DFT results

According to r²SCAN+rVV10, CaZn2Si2O7·H2O in #41 has a V/N of 11.1 Å³/atom. In the lab, CaZn2Si2O7·H2O (Aea2) shows a volume of 11.27 Å³/atom (293 K, diffraction).

According to HSE06, AuRb2Sn in #115 has a theoretical Eg (direct) of 1.19 eV.